First-principles data

Formula & Symmetry & System & experiment & Method & Calculated bandgap [eV] \\
\hline
hexagonal GeIrTi & P-6m2 & - & GeIrTi (Pnma): band gap = 0 eV (a metal, no gap) & vdW-DF-cx & 0.00 \\
N3Sc2Zr & - & film, in (001) orientation,, about 10 Å thick ({110} on the underlying cubic axes) & - & HISS & 0.00 \\